DFT results

Q: What does r2SCAN give for rutile SnO2 (temperature: 300)?
A: The phonon thermal conductivity along the c axis at 300 K from r2SCAN Boltzmann transport calculations is 59.92 W/mK.
Experiment gives it a thermal conductivity of 98 W/(m K) (along c, 300 K).

Q: What does r2SCAN give for BaGeO3 in P212121?
A: The shear elastic modulus is 26 GPa and the modulus of elasticity is 68 GPa.

Task: estimate the r2SCAN result for BiScO3 in Pna21.
Answer: V/N 13.5 Å^3/atom
When BiScO3 (C2) is measured, the volume is 13.73 Å³/atom (diffraction).

Task: estimate the r2SCAN+U result for Ag2BiNi3O8 in #212.
Answer: density 7.17 g/cm3, E_hull (compound itself excluded from the hull) 88 meV/atom and DOS at E_F 0.44 per eV per atom

Q: What does r2SCAN give for YFeB2 in Pnma?
A: The E_form is -0.42 eV per atom.

Task: estimate the r2SCAN result for Ge2Nb2N5 in #194 (remark: the magnetic order is undecided).
Answer: max. atomic moment 0.16 μB, magnetization 0.09 T and absolute value of the spin polarization at E_F 84 %

Task: estimate the HSE06 result for MgSb2Se4 in #62.
Answer: theoretical electronic band gap 1.45 eV

Task: estimate the r2SCAN+U result for MnTiO4 in #65 (remark: without LO-TO splitting).
Answer: top zone-centre optical mode 801 1/cm

Task: estimate the r2SCAN+DMFT at 600 K result for Ni4InO8 in #166 (double counting: following, bands: r2scan, kelvin: 600).
Answer: sensitivity of the electrical resistivity to a factor-of-ten decrease in the assumed scattering rate 58 %

Task: estimate the r2SCAN+DMFT at 600 K with a fixed double counting, paramagnetic, with an assumed rate for phonons result for D019 Mn3Ge (double counting: fixed, bands: r2scan, kelvin: 600).
Answer: ρ(T = 600 K) calculated within DMFT 175 μΩ cm and S(600 K) from paramagnetic DMFT 4 μV/K

Task: estimate the r2SCAN result for NaSn2S4 in #166.
Answer: shear elastic modulus 14 GPa and modulus of elasticity 35 GPa

Q: What does r2SCAN give for the (001) surface of BaBi4Ti2Sn2O15 in Cmc21?
A: The γ_surf is 0.87 J m-2.

Task: estimate the r2SCAN result for Nb4C2NCl2 in #164 (spin-orbit: if heavy).
Answer: logarithmic moment ω_log of the Eliashberg spectral function at the r2SCAN level, after any spin-orbit correction 20.5 meV, London magnetic penetration depth of the defect-free crystal (r2SCAN plus any SOC correction) 80 nm, ξ_clean (r²SCAN, incl. spin-orbit coupling correction, if any) 15 nm, relative spread of the superconducting gap over the Fermi surface (r2SCAN, with any SOC correction) 52 % and r2SCAN λ⟨ω²⟩ with spin-orbit correction where applied 933 meV²

Q: What does r2SCAN+rVV10 give for InSn3As in Pmn21?
A: The E_form is -0.11 eV per atom.

Q: What does r2SCAN give for Li3Mn4CoNi4Ge4 in P-43m?
A: The theoretical electronic band gap is 0.00 eV.

Task: estimate the r2SCAN result for Li14Mg4Cd2ZnSi7Te28 in #8.
Answer: V/N 30.5 Å^3/atom

Task: estimate the HSE06 result for Rb4KTlCd2Ga2Se8 in P21.
Answer: theoretical electronic band gap 3.07 eV

Task: estimate the r2SCAN+rVV10 result for BaAlGe in #187.
Answer: bulk elastic modulus 50 GPa

Task: estimate the r2SCAN result for GaAlO3 in #119.
Answer: bulk elastic modulus 211 GPa

Q: What does a model fitted to full electron-phonon transport (PBEsol, on bands fitted to HSE06's, with spin-orbit coupling) give for AgCu2TaTe4 in P-42m (carriers: holes)?
A: The optimised power factor S²σ for hole doping (directional mean, model calibrated on full matrix elements) is 28 μW/(cm K²).

Q: What does PBEsol, with HSE06's band energies give for delafossite LaCuO2?
A: The acoustic phonon contribution to electron resistivity (to the nearest 5%) is 10 %, the electron transport relaxation time τ_e is 11 fs, the electron mobility μ_e along the most favorable axis, from full electron–phonon matrix elements is 30 cm2/V·s, the thermopower magnitude at an electron density of 10¹⁸ cm⁻³ from the same model is 520 μV/K, the electron density-of-states effective mass (HSE06) is 1.74 m₀ and the μ_n in the basal plane of a hexagonal, trigonal or tetragonal structure is 30 cm2/V·s.

Q: What does Boltzmann equation in the hybrid HSE06 give for calcite-type AlBO3 in #167 (temperature: 300)?
A: The direction-averaged lattice thermal conductivity κ_lat at 300 K from the HSE06 phonon BTE is 42.17 W/mK, the lattice thermal conductivity along the least conductive direction at 300 K (BTE, HSE06) is 40.64 W/mK, the ratio of maximum to minimum directional lattice thermal conductivity at 300 K from the Boltzmann transport equation with HSE06 is 1.06, the mean relative phonon linewidth at 300 K (BTE, HSE06) is 0.60 % and the relative coherence contribution to the lattice thermal conductivity at 300 K (BTE, HSE06) is 1.00 %.

Task: estimate the r2SCAN result for the (11-20) surface of ZnP2N4 in R-3.
Answer: γ_surf 1.94 J m-2

Task: estimate the r2SCAN result for MoRe2B6 in #63.
Answer: theoretical electronic band gap 0.00 eV